Simulation summary

PBE predicts that cubic ZrO$_{2}$ in Fm-3m, no. 225 has a shear modulus (Hill average) of 103.7 GPa, a Young's modulus (Hill average) of 271.5 GPa, an elastic constant C11 of 516.5 GPa, an elastic constant C12 of 96.60 GPa and an elastic constant C44 of 61.98 GPa. As measured, it has a Young's modulus of 200 GPa (cubic, ceramic, 293 K), a C11 of 410 GPa (cubic, single crystal, Y2O3-stabilised, 4-20 wt% Y2O3), a C12 of 110 GPa (cubic, single crystal) and a C44 of 60 GPa (cubic, single crystal). As measured, ZrO2 (monoclinic, P21/c) has a shear modulus of 97 GPa (polycrystal, extrapolated to zero porosity).

HSE06 gives VPbSe$_{3}$ in Pm-3m, no. 221 (remark: not the ground state) a theoretical band gap of 0.00 eV.

LDA gives RuTiSr$_{2}$O$_{6}$ in P4/mmm, no. 123 ((001) biaxial strain, ε = +2.4%) (remark: doubtful) a net magnetic moment of 0.00 μB per atom.

r2SCAN gives HfN in P63/mmc (+0.8% uniaxial strain along [0001]) a volume of 11.6 Å³ per atom. In experiments on unstrained HfN (Fm-3m), the volume is 11.53 Å³/atom (diffraction).

LAK predicts that Sn$_{4}$Ge$_{3}$ in C2/m, no. 12 (remark: doubtful: it includes the strain energy of another functional's geometry) has a formation energy of 0.48 eV per atom.

SevenNet-0 (machine-learned potential) gives Ir2Co3Ni in C2/m a volume of 12.2 Å³ per atom.

LAK gives Zr$_{2}$SiGeO$_{8}$ in Imm2, no. 44 a formation energy of -2.93 eV per atom.

PBEsol gives Nb$_{2}$TaK$_{3}$O$_{9}$ in Cm, no. 8 ((100) biaxial strain, ε = -1%) (remark: doubtful) a hole mass (harmonic mean over directions) of 1.516 m_e.

LDA gives Sr$_{2}$CP$_{2}$Cl$_{2}$ in C2/m, no. 12 ((001) biaxial strain, ε = -1%) a volume of 25.0 Å³ per atom.

SCAN gives HfSnO4 in Cmmm a lowest optical phonon at the zone centre (negative if imaginary) of 115.5 cm⁻¹.

PBE gives Sr$_{2}$CsAsI$_{2}$ in P-6m2, no. 187 an elastic constant C13 of 9.75 GPa, an elastic constant C33 of 44.98 GPa and an elastic constant C44 of 11.71 GPa.

MACE-MPA-0+D3(BJ) (machine-learned potential) predicts that HfZrO$_{4}$ in P2$_{1}$/c, no. 14 (-0.75% axial strain in the [001] direction) has an energy relative to the unstrained cell of 0.382 meV/atom and a uniaxial stress, positive in tension of -1.245 GPa.

PBE predicts that SnCd2SeTe2 in Imm2 has a volume of 28.3 Å³ per atom.

rigid-ion Morse (force field) gives SnGeO$_{4}$ in Cmmm, no. 65 (+1.5% axial strain in the [010] direction) an energy relative to the unstrained cell of 3.307 meV/atom and a uniaxial stress, positive in tension of 6.516 GPa.

r2SCAN predicts that alpha-Zr in P6$_{3}$/mmc, no. 194 ((10-10) biaxial strain, ε = +3%) has a lowest optical phonon at the zone centre (negative if imaginary) of 84.12 cm⁻¹.

revTPSS gives V2WMoTe8 in P3m1 (-0.5% biaxial strain in the (0001) plane) a density of states within about 0.4 eV of the Fermi level of 0.312 states/eV per atom, a spin polarisation near the Fermi level of -18.48 % and a largest spin moment on one atom of 0.917 μB.

optB86b-vdW gives NbBiPb$_{2}$O$_{6}$ in Amm2, no. 38 (-3% equibiaxial strain in (010), other strain components zero) a hole mass (harmonic mean over directions) of 0.654 m_e.

PBE predicts that PtPdTi$_{2}$GeSi in Pmm2, no. 25 has a volume of 17.4 Å³ per atom.

EAM (force field) gives fcc Au a shear modulus (Hill average) of 27.54 GPa, a Young's modulus (Hill average) of 78.32 GPa, an elastic constant C11 of 186.6 GPa, an elastic constant C12 of 157.5 GPa, an elastic constant C44 of 42.22 GPa and a Poisson's ratio (Hill average) of 0.422. Experimentally, Au (Fm-3m) has a shear modulus of 27.5 GPa, a Young's modulus of 81 GPa (fcc, 293 K), a C11 of 186 GPa (single crystal, 298 K, adiabatic), a C12 of 161 GPa (single crystal, 298 K), a C44 of 42 GPa (cubic, single crystal, 296.5 K) and a Poisson's ratio of 0.44 (293 K).

PBE predicts that CuGd$_{2}$O$_{4}$ in I4/mmm, no. 139 (-1% axial strain in the [001] direction) has a largest spin moment on one atom of 6.768 μB, an energy relative to the unstrained cell of 0.997 meV/atom and a uniaxial stress, positive in tension of -2.160 GPa.

SevenNet-0+D3(BJ) (machine-learned potential) gives Lu2GaAlO6 in R3 an elastic constant C44 of 79.69 GPa, a Poisson's ratio (Hill average) of 0.312, a longitudinal speed of sound in a polycrystal of 6.083 km/s, a transverse speed of sound in a polycrystal of 3.179 km/s and an elastic Debye temperature of 472.2 K.

PBE gives Sc$_{5}$N$_{4}$P in C2/m, no. 12 a lattice constant a of 10.94 Å, a lattice constant b of 3.242 Å, a lattice constant c of 8.382 Å, a density of 3.976 g/cm³, a mean distance to the nearest neighbour of 2.237 Å and a β of the conventional cell of 118.9 °.

LDA predicts that GaBP$_{2}$ in P-6m2, no. 187 has a theoretical smallest direct gap of 0.835 eV.

GW (G0W0@PBE) gives LiAsO2 in P4mm (on the lattice of LiSbO2) a theoretical band gap of 2.01 eV.